Calculated properties

Sn₂Si₄C₅Ge (Pm, monoclinic), -1% uniaxial strain along [100] / GGA-PBE / lattice constant a: 5.848 Å / lattice constant b: 3.335 Å / lattice constant c: 8.480 Å / density: 4.846 g/cm³ / mean distance to the nearest neighbour: 1.970 Å / shortest distance from C to its first shell of neighbours: 1.871 Å
GeSi₃C₆ (R3m, rhombohedral) / rev-vdW-DF2 / lattice constant a: 2.816 Å / lattice constant c: 44.40 Å / density: 3.740 g/cm³ / mean distance to the nearest neighbour: 1.744 Å / shortest distance from Si to its first shell of neighbours: 1.819 Å / longest distance from Si to its first shell of neighbours: 2.386 Å
CuPt-ordered In₂PAs (R3m, rhombohedral), +0.5% uniaxial strain along [0001] / GGA-PBE / lattice constant a: 4.279 Å / lattice constant c: 21.12 Å / density: 4.991 g/cm³ / mean distance to the nearest neighbour: 2.606 Å / shortest distance from P to its first shell of neighbours: 2.586 Å / longest distance from P to its first shell of neighbours: 2.606 Å
Sn₂Pb₂Se₂TeS (P4/mmm, tetragonal) / GGA-PBEsol / lattice constant a: 4.303 Å / lattice constant c: 12.07 Å / density: 7.202 g/cm³ / mean distance to the nearest neighbour: 2.955 Å
cubic ZrO₂ (Fm-3m, cubic) / GGA-PBE / lattice constant a: 5.113 Å / density: 6.122 g/cm³ / mean distance to the nearest neighbour: 2.214 Å [measured: a = 5.101 Å (cubic, 298 K, in oxidized Zr(Cr0.4Fe0.6)2 powder, XRD Rietveld), density = 5.9 g/cm³ (cubic, stabilised with CaO)]
ZrCoN₂Cl (F222, orthorhombic) / GGA-PBEsol / lattice constant a: 5.040 Å / lattice constant b: 5.246 Å / lattice constant c: 11.07 Å / density: 4.849 g/cm³ / mean distance to the nearest neighbour: 1.985 Å / shortest distance from Co to its first shell of neighbours: 1.779 Å
NiRuGe₂ (P2₁/m, monoclinic), +2.4% biaxial strain in the (001) plane / GGA-PBEsol / lattice constant a: 5.795 Å / lattice constant b: 3.178 Å / lattice constant c: 6.165 Å / density: 8.923 g/cm³ / mean distance to the nearest neighbour: 2.410 Å / shortest distance from Ni to its first shell of neighbours: 2.383 Å
SnSi5Ge6 (P3m1), -1.5% biaxial strain in the (0001) plane / r²SCAN / lattice constant a: 3.912 Å / lattice constant c: 19.88 Å / density: 4.380 g/cm³ / mean distance to the nearest neighbour: 2.405 Å / shortest distance from Sn to its first shell of neighbours: 2.525 Å / longest distance from Sn to its first shell of neighbours: 2.633 Å
NiFeS₄ (P2/m, monoclinic), +1% uniaxial strain along [100] / LDA / lattice constant a: 4.490 Å / lattice constant b: 3.374 Å / lattice constant c: 5.355 Å / density: 4.972 g/cm³ / mean distance to the nearest neighbour: 2.186 Å / shortest distance from S to its first shell of neighbours: 2.114 Å
SrAl2ZrO6 (P4/mmm) / r²SCAN / lattice constant a: 3.684 Å / lattice constant c: 7.377 Å / density: 5.453 g/cm³ / mean distance to the nearest neighbour: 1.979 Å / shortest distance from Al to its first shell of neighbours: 1.818 Å / longest distance from Al to its first shell of neighbours: 1.871 Å
GaBPAs (P3m1, trigonal), -1.6% biaxial strain in the (0001) plane / r²SCAN / lattice constant a: 3.525 Å / lattice constant c: 6.103 Å / density: 4.713 g/cm³ / mean distance to the nearest neighbour: 2.149 Å / shortest distance from P to its first shell of neighbours: 2.122 Å / longest distance from P to its first shell of neighbours: 2.333 Å
NiK₂O₂ (I4/mmm, tetragonal), -3.6% biaxial strain in the (001) plane / GGA-PBEsol / lattice constant a: 3.777 Å / lattice constant c: 12.88 Å / density: 3.053 g/cm³ / mean distance to the nearest neighbour: 2.087 Å / shortest distance from K to its first shell of neighbours: 2.688 Å / longest distance from K to its first shell of neighbours: 2.763 Å [measured: unstrained NiK2O2 (I4/mmm): a = 3.953, c = 12.838 Å (diffraction)]
Ni₂PtTiSi₄ (Pm, monoclinic), at 10 GPa / LDA / lattice constant a: 5.578 Å / lattice constant b: 2.876 Å / lattice constant c: 6.245 Å / density: 7.834 g/cm³ / mean distance to the nearest neighbour: 2.334 Å
ReSnSSe₃ (P3m1, trigonal), -3% biaxial strain in the (0001) plane / PBE+D3(BJ) / lattice constant a: 3.409 Å / lattice constant c: 12.55 Å / density: 7.544 g/cm³ / mean distance to the nearest neighbour: 2.595 Å / shortest distance from S to its first shell of neighbours: 2.407 Å / longest distance from S to its first shell of neighbours: 2.407 Å
CaSrSTe (R3m, rhombohedral), +1% uniaxial strain along [0001] / GGA-PBE / lattice constant a: 4.372 Å / lattice constant c: 21.93 Å / density: 3.942 g/cm³ / mean distance to the nearest neighbour: 3.042 Å / shortest distance from S to its first shell of neighbours: 2.978 Å / longest distance from S to its first shell of neighbours: 3.057 Å
Cd₃PAs (Cmme, orthorhombic) / GGA-PBE / lattice constant a: 8.773 Å / lattice constant b: 9.190 Å / lattice constant c: 6.404 Å / density: 5.701 g/cm³ / mean distance to the nearest neighbour: 2.725 Å
CdMg3S2Se2 (Cmm2) / GGA-PBEsol / lattice constant a: 8.244 Å / lattice constant b: 8.255 Å / lattice constant c: 5.826 Å / density: 3.412 g/cm³ / mean distance to the nearest neighbour: 2.495 Å / shortest distance from Se to its first shell of neighbours: 2.555 Å
CrV₃O₈ (C2/m, monoclinic), +1.5% biaxial strain in the (100) plane / GGA-PBE / lattice constant a: 8.966 Å / lattice constant b: 5.799 Å / lattice constant c: 4.640 Å / density: 4.582 g/cm³ / mean distance to the nearest neighbour: 1.917 Å / shortest distance from O to its first shell of neighbours: 1.893 Å
SnGeSi₁₄ (P-42m, tetragonal) / GGA-PBE / lattice constant a: 5.556 Å / lattice constant c: 11.11 Å / density: 2.830 g/cm³ / mean distance to the nearest neighbour: 2.392 Å
Cd3Zn4S4Se3 (R3m) / GGA-PBEsol / lattice constant a: 4.000 Å / lattice constant c: 69.41 Å / density: 4.993 g/cm³ / mean distance to the nearest neighbour: 2.402 Å
MoZrN₂ (P-6m2, hexagonal) / GGA-PBEsol / lattice constant a: 2.937 Å / lattice constant c: 5.811 Å / density: 8.235 g/cm³ / mean distance to the nearest neighbour: 2.190 Å / shortest distance from Mo to its first shell of neighbours: 2.145 Å / longest distance from Mo to its first shell of neighbours: 2.145 Å
GaIn₂PAs₂ (Cm, monoclinic), +1% biaxial strain in the (001) plane / GGA-PBEsol / lattice constant a: 13.88 Å / lattice constant b: 4.192 Å / lattice constant c: 5.835 Å / density: 5.197 g/cm³ / mean distance to the nearest neighbour: 2.467 Å / shortest distance from Ga to its first shell of neighbours: 2.368 Å
Si₂N₂O (Cmc2₁, orthorhombic), -3% biaxial strain in the (010) plane / GGA-PBEsol / lattice constant a: 8.653 Å / lattice constant b: 5.586 Å / lattice constant c: 4.719 Å / density: 2.917 g/cm³ / mean distance to the nearest neighbour: 1.655 Å / shortest distance from Si to its first shell of neighbours: 1.621 Å [measured: Si2N2O (Cmc21): a = 8.871, b = 5.491, c = 4.85 Å (diffraction, on the paper's own axes); unstrained Si2N2O (sinoite, Cmc21): density = 2.84 g/cm³ (calculated from X-ray cell)]
Ga₂AlScN₄ (R3m, rhombohedral), -0.8% biaxial strain in the (0001) plane / GGA-PBE / lattice constant a: 3.019 Å / lattice constant c: 29.66 Å / density: 5.689 g/cm³ / mean distance to the nearest neighbour: 2.117 Å / shortest distance from Al to its first shell of neighbours: 2.081 Å / longest distance from Al to its first shell of neighbours: 2.084 Å